| crystal | space group | theory | result | experiment |
|---|---|---|---|---|
| ilmenite ZnSnO₃ | - | PBE+D3 | calculated band gap 1.29 eV | optical gap = 3.7 eV (at an unstated temperature, by optical absorption) |
| Bi₄Sb₄Se₆TeS₅ | Pm, monoclinic | PBE+D3(BJ) | crystal density 6.508 g/cm³; ⟨d_NN⟩ 2.791 Å; a-axis length 6.996 Å; lattice parameter b 4.040 Å; c-axis length 18.97 Å; interaxial angle β in the conventional cell 97.16 degrees | - |